Simulation summary

orthorhombic TaNb2N3 (Imm2, #44), C dopant on a N site (site 4 of 4), 1 of 12 replaced by PBEsol -> substitution energy 1.86 eV
monoclinic SrTa2O6 (C2/m, #12), (010) surface plane, 5.8 Å thin film by HSEsol -> calculated band gap 5.45 eV; vs experiment: bulk SrTa2O6 (orthorhombic, Pnma): band gap = 4.4 eV
orthorhombic ZrSe2 (Pca21, #29), (100) surface plane, 6.7 Å thin film by HSE06@PBE -> calculated smallest direct gap 1.885 eV; vs experiment: bulk ZrSe2 (P-3m1): smallest direct gap = 1.61 eV
rhombohedral SrCu (R-3m, #166) by BEEF-vdW -> calculated band gap 0.00 eV
monoclinic Ti2Cr2C3 (C2/m, #12), (001) surface plane, 9.6 Å thin film by PBEsol -> work function 4.21 eV
tetragonal Ca4Sn2N (I41/amd, #141) by HSE06 -> calculated band gap 0.00 eV
rhombohedral K2TlAsCl6 (R3, #146), neutral Tl interstitial, simulation box of 30 atoms by LDA -> net spin moment of the cell 1 μB, largest spin moment on one atom 0.283 μB
Zr3AlC2 MAX phase by SG4 -> density of states within about 0.4 eV of the Fermi level 0.321 states/eV per atom
tetragonal TiRuAgAl (I-4m2, #119) by MVS -> density of states within about 0.4 eV of the Fermi level 0.739 states/eV per atom
tetragonal Zr2Rh2Ag (P4/mbm, #127) by PBEsol -> volume 17.7 Å³ per atom
Na2Tl3Br5, (100) slab, about 13 Å thick, orientation given in the ordered crystal's axes, with silver in place of the outermost thallium by LDA -> ionization energy 6.79 eV
monoclinic Zr2TiS6 (C2/m, #12) by PET-MAD-S 1.6+D3(BJ) (machine-learned potential) -> shear modulus (Hill average) 25.85 GPa, Young's modulus (Hill average) 63.96 GPa, Poisson's ratio (Hill average) 0.237
orthorhombic Sc2IrPtIn4 (Amm2, #38), neutral antisite Ir on the In sublattice (12-fold site), simulation box of 24 atoms by SCAN+rVV10 -> density of states within about 0.4 eV of the Fermi level 0.462 states/eV per atom
Mg3Hf2TaN6 (C2/m), (100) surface, 6.6 Å film by PBEsol -> work function 2.39 eV
ScPd2AgGa2 (P-3m1), (10-10) surface, 7.6 Å film by PBEsol -> work function 4.65 eV
GaVO4 (Pnc2) by PBEsol -> bulk modulus 191 GPa
monoclinic LaZnAl (C2/m, #12), neutral Al vacancy defect, 24-atom cell, μi = μi(pure element) by HSE06 (remark: doubtful: it includes the strain energy of another functional's geometry) -> formation energy 2.03 eV
monoclinic Zr2TiRuN4 (P21/m, #11) by EV93 -> calculated band gap 0.00 eV
Ag6Mo2O7F3Cl (P3m1), H substituting for O (site 2 of 3), 1 in 14 by LDA (remark: doubtful: it includes the strain energy of another functional's geometry) -> substitution energy 3.20 eV
PtNi2Cu3Al6 (P4mm), Ag substituting for Ni (site 1 of 2), 1 in 8 by r2SCAN -> lattice constant a 2.943 Å, lattice constant c 17.95 Å, mean distance from the doped site to its 14 nearest neighbours 2.743 Å, change in volume per atom 1.569 %
cubic ZrMnRh2 (Fm-3m, #225), (110) surface plane, 8.9 Å thin film by r2SCAN -> density of states within about 0.2 eV of the Fermi level 0.444 states/eV per atom, spin polarisation near the Fermi level -15.78 %, largest spin moment on one atom 4.145 μB
Ca2RhGeSn (C2/m), neutral Rh vacancy, 30-atom cell, from the pure elements by MACE-MPA-0 (machine-learned potential) -> formation energy 1.91 eV
RuCu, (11-20) film, about 8 Å thick, with Co for the outermost Ru by PBEsol -> density of states within about 0.2 eV of the Fermi level 1.294 states/eV per atom, spin polarisation near the Fermi level -8.13 %, largest spin moment on one atom 1.576 μB
LiCdHgGaTe4 (I-4) by PBEsol -> volume 31.8 Å³ per atom